At the rVV10 level, an isolated sheet of CrSBr in Pmmn (1-layer-thick film) shows a valence band maximum below the vacuum level of 6.03 eV. At the HSE06@PBE level, antiperovskite Rb₃AuO shows a calculated band gap E_g of 1.37 eV. According to r²SCAN, Sr2NiMoO6 in I4/m has a maximum local spin moment of 1.671 μB. In the lab, it shows an ordered moment of 1.88 μB (for Ni, at 20 K, by neutron diffraction, on a powder). At the PBEsol level, the (010) surface plane of HfSiO₄ in Cmmm (film 9.8 angstroms in thickness) shows a valence band maximum below the vacuum level of 6.81 eV. According to rVV10, As substituting for Te (site 4 of 4) in Mo4SSe3Te4 in P3m1 (1 in 12) has a substitutional energy of 0.47 eV. According to r2SCAN+D4, the neutral Se vacancy in 2H-InSe in P6₃/mmc (In-rich chemical potentials, 32 atoms per supercell, biaxial ε_∥ = -4.5% in (0001)) (remark: doubtful: it includes the strain energy of another functional's geometry) has a formation enthalpy of 0.92 eV. At the HSE06 level, Bi at the Se position (site 4 of 4) in manganese zinc selenide MnZn₅Se₆ in Pmm2 (on 1 of 12 sublattice sites) (remark: doubtful: the step to a band edge, which was taken from another method's bands, may not hold here) shows a calculated E_gap (HOMO-LUMO) of 0.000 eV. At the PBEsol level, the niobium vanadium silicide Nb₂VSi₆ in C222 shows a bulk modulus K of 186 GPa. According to EAM (force field), the (110) surface plane of D03 Fe₃Al (film 4.1 angstroms in thickness) has a surface energy of 1.46 J m-2. According to PBE, a neutral O interstitial in HfMoSe₃Te in P3m1 (24-atom supercell) has a N(E) within ~0.4 eV of E_F of 0.243 states/eV per atom. According to PBEsol, the (110) surface plane of intermetallic Ba₃Sr in Fm3̄m (film 3.4 angstroms in thickness) has an average nearest-neighbour interatomic distance of 4.173 Å, a geometric slab thickness excluding atomic radii of 0.000 Å and a separation of the closest pair of atoms of 4.165 Å. According to PBE+D3, the silver gallium bromide AgGaBr₄ in C2/m has a m_h* (harmonic average over directions) of 1.056 mₑ. According to PBE, zinc-blende SnGe has a N(E) within ~0.4 eV of E_F of 0.067 states/eV per atom. At the r²SCAN level, the (010) surface plane of CdBiS₂Br in C2/m (film 6.0 angstroms in thickness) shows a surface energy of 0.56 J m-2. According to PBE, a sheet of Sn3S3TeSe2 has a heat of formation of -0.28 eV atom⁻¹. According to PBE, the neutral La vacancy in intermetallic LaAu₂ in Imma (24-atom supercell) has a N(E) within ~0.4 eV of E_F of 0.666 states/eV per atom. According to PBEsol, the zinc gallium aluminum nitride Zn₃GaAlN₄ in Cc has an average electron effective mass of 0.23 mₑ. According to PBE, the (112̄0) surface plane of AuGaPAs in R3m (film 3.9 angstroms in thickness) has a calculated band gap E_g of 0.00 eV. At the AM05 level, the (001) surface plane of intermetallic TiAu₂ in I4/mmm (film 16.9 angstroms in thickness) (remark: doubtful: it includes the strain energy of another functional's geometry) shows a surface energy of 2.10 J m-2. At the LDA level, Mo at the Fe position (site 2 of 2) in C14 Laves phase TiFe₂ (x_Mo = 12.5%) (remark: doubtful: the average over energy may be far from the value at the Fermi level itself, and can even change the other way) shows a N(E) within ~0.4 eV of E_F of 1.382 states/eV per atom. According to PBE, the (112̄0) surface plane of CdZnSSe in P3m1 (film 6.2 angstroms in thickness) has an EA of 3.95 eV. At the r²SCAN level, the molybdenum tungsten oxide Mo₂WO₉ in P3̄m1 shows an atomic volume of 13.6 Å3/atom. According to WC, the (11-20) surface of Ge3SSeTe in P3m1 (5.9 Å film) (remark: doubtful: it includes the strain energy of another functional's geometry) has a surface energy of 0.54 J m-2. According to PET-OMat-S (machine-learned potential), wurtzite AlAs has a G_H of 40.38 GPa, a modulus of elasticity (Hill average) of 100.9 GPa, an elastic stiffness c11 of 126.2 GPa, an elastic stiffness c12 of 45.26 GPa, an elastic stiffness c13 of 30.14 GPa and an elastic stiffness c33 of 139.3 GPa. When AlAs (F-43m) is measured, the shear modulus is 42.4 GPa and the Young's modulus is 116 GPa.